hcp nickel, under biaxial strain of +1.5% in the (0001) plane by GGA-PBEsol => mean density of states in a window of roughly ±0.2 eV centred on E$_{F}$ 2.065 states/eV per atom, spin polarization around the Fermi energy -83.32 %, maximum local spin moment 0.646 μB, strain energy 5.815 meV/atom, average of the two in-plane principal stresses (tension taken as positive) 5.785 GPa; vs experiment: unstrained Ni (Fm-3m): ordered moment = 0.62 μB (for Ni, neutron scattering)